Calculated properties

CdHgZn2Te4 (Cm) | PET-MAD-S 1.6 (machine-learned potential) | lowest optical-branch frequency at the BZ center (negative for an imaginary mode) 21.73 cm-1
InBN2 (R3m) | DFT-PBEsol | lowest optical-branch frequency at the BZ center (negative for an imaginary mode) 160.2 cm-1
Mo1 S3 Se1 W1 (P3m1), (0001) in-plane biaxial strain of -1.5% | PBE+D3(BJ) | lowest optical-branch frequency at the BZ center (negative for an imaginary mode) 32.39 cm-1 | average electronic part of the relative permittivity 12.56 | long-wavelength index of refraction (isotropic average) 3.544
PbZnTe2 (P3m1) | SevenNet-l3i5 (machine-learned potential) | E_f -0.34 eV per atom
MnCoPt2 (Pmmm), -1.2% uniaxial strain along [100] | PET-OMat-S (machine-learned potential) | volume 13.0 Å3/atom
In6 N5 P1 (P3m1), (0001) in-plane biaxial strain of -1.6% | PET-OMAD-S (machine-learned potential) | elastic strain energy 5.603 meV per atom | mean in-plane stress σ∥ (positive = tensile) -3.384 GPa
Cd4TeSe3 (P-43m) | PET-OMAD-S (machine-learned potential) | Hill shear modulus 14.14 GPa | Young's modulus E in the Hill approximation 38.58 GPa | elastic stiffness coefficient c11 58.34 GPa | elastic stiffness coefficient c12 42.05 GPa | elastic stiffness coefficient c44 20.45 GPa | Hill-averaged Poisson ratio 0.365
L12 Au₃Ni (Pm3̄m) | SevenNet-0 (machine-learned potential) | longitudinal sound velocity vl (polycrystalline) 3.149 km s⁻¹ | transverse elastic wave velocity in the polycrystal 0.923 km s⁻¹ | elastic Debye temperature θD 123.4 K
Bi1 Sb1 Se1 Te2, isolated sheet, +4.5% in-plane uniaxial strain perpendicular to the shortest lattice vector | DFT-r2SCAN | lateral strain ε_lat (in-plane) -0.857 %
Ce2SnPbO6 (R3) | DFT-r2SCAN (remark: doubtful: this method may have relaxed the cell to another structure than the given one) | theoretical min. direct gap 1.573 eV
wurtz-stannite MgCu₂SiS₄ | PET-OMat-S (machine-learned potential) | bulk modulus B0 74 GPa
Cd6 S3 Se1 Te2 (P3m1), (112̄0) in-plane biaxial strain of +1% | DFT-PBEsol | volume 28.1 Å3/atom
Cl2 S1 Sr2 (Ibam) | DFT (LDA) (remark: doubtful: it relaxed to a cell whose proportions differ from the given one's by over 8%) | E_f -2.59 eV per atom
Bi1 O3 Sc1 (Pm3̄m), external pressure of 5 GPa | DFT-r2SCAN | ΔH relative to R3c 337.0 meV per atom
Ge1 Li2 Pb1 S4 (I4̄) | revPBE | theoretical min. direct gap 1.872 eV
AlVO2Se2 (P-6m2), at 2 GPa | PBE+D3(BJ) | largest atomic spin magnetic moment 0.363 Bohr magnetons
B2 NdCd, (110) in-plane biaxial strain of +1% | SevenNet-l3i5 (machine-learned potential) | elastic strain energy 1.441 meV per atom | mean in-plane stress σ∥ (positive = tensile) 0.786 GPa
Ba2Cu3O4Cl2 (I4/mmm), +0.75% shear strain between [001] and [100] | DFT-r2SCAN | theoretical VBM–CBM gap 0.00 eV
M-YTaO4 (C2/c) | HSE06@PBE | theoretical VBM–CBM gap 5.99 eV; vs experiment: optical gap = 5.0 eV (single crystal, absorption edge from Tauc plots of polarized transmittance)
Co2 Si1 (Fm3̄m), ferromagnetic configuration | DFT-PBE | E_f -0.21 eV per atom; vs experiment: Co2 Si1 (Pnma): formation enthalpy = -123 kJ/mol (powder, 298 K, Knudsen effusion mass spectrometry)
Pb3CGe2 (I-4m2) | DFT (LDA) | E_f 0.81 eV per atom
Be (P6₃/mmc), (0001) in-plane biaxial strain of -1.6% | optB86b-vdW | lowest optical-branch frequency at the BZ center (negative for an imaginary mode) 468.4 cm-1
Al1 Ca2 Mn1 O5 (Ima2) | PBE+U | volume 12.3 Å3/atom; vs experiment: volume = 11.87 Å³/atom (diffraction)
Al5 As3 In1 N3 (P3m1) | PET-OMAD-S (machine-learned potential) | E_f -0.44 eV per atom
Ga1 In2 N6 Sc3 (C2/m) | DFT (LDA) | average distance from the Ga site to its 6 nearest neighbors 2.171 Å
BaSrTi2O6 (Fm-3m), -1.5% uniaxial strain along [111] | DFT-PBE | CBM effective mass 0.54 m_e
rutile CrO₂ | DFT-r2SCAN (remark: not the ground state) | total magnetic moment per atom 0.00 μB/atom; vs experiment: saturation moment per atom = 0.667 μB (tetragonal, low temperature)
Cd1 Te8 Zn7 (R3m) | DFT-PBE | CBM effective mass 0.07 m_e
Bi1 Cl6 Li1 (R3̄), uniaxial strain ∥ [0001]: -1% | DFT-PBE | elastic strain energy 0.159 meV per atom | uniaxial tensile stress (negative in compression) -0.186 GPa
Al3 As1 P2 (P3m1), [11̄00]–[112̄0] shear strain: +2.25% | DFT-PBE | theoretical min. direct gap 2.433 eV
Nb1 O6 Pb2 Zr1 (Pmm2) | DFT-PBE | volume 14.4 Å3/atom
CuMgSe2 (R3m), -1% uniaxial strain along [0001] | DFT-PBEsol | cell parameter a 3.999 Å | lattice parameter c 19.72 Å | mass per unit volume 4.483 g cm⁻³ | ⟨dNN⟩ 2.418 Å | distance from copper to the closest atom in its first coordination shell 2.384 Å | distance from copper to the furthest atom in its first coordination sphere 2.393 Å